HSE06@PBE gives the (010) surface of demicheleite-(I) (BiSI) [Pnma] (4.2 Å film) a CBM depth below vacuum of 3.88 eV. As measured, BiSI (Pnma) has an electron affinity of 4.3 eV (film, nanostructure, UPS ionisation energy minus optical gap). DFT-PBE gives the (001) surface of high-temperature clinoenstatite (MgSiO3) [C2/c] (9.9 Å film) a CBM depth below vacuum of 3.17 eV. DFT-PBE predicts that the (001) face of Na2KSbS4 [I-42m] (7.8 Å thick layer) has a CBM depth below vacuum of 3.54 eV. DFT-PBE predicts that the (11-20) face of ordered CdSe0.25Te0.75 [R3m] (6.9 Å thick layer) has a CBM depth below vacuum of 3.96 eV.